DFT results

## epsilon-FeSi (P2₁3), uniaxially strained by +1.6% along [111]
PBEsol results
remark: without LO-TO splitting
ω_max(Γ): 479 cm-1
experiment: unstrained FeSi (cubic, P213): highest zone-centre phonon = 466 cm⁻¹ (single crystal, 20 K, infrared reflectivity with Kramers-Kronig analysis)

## ZrSnSe4 (P-3m1)
HSE06 results
theoretical bandgap: 1.02 eV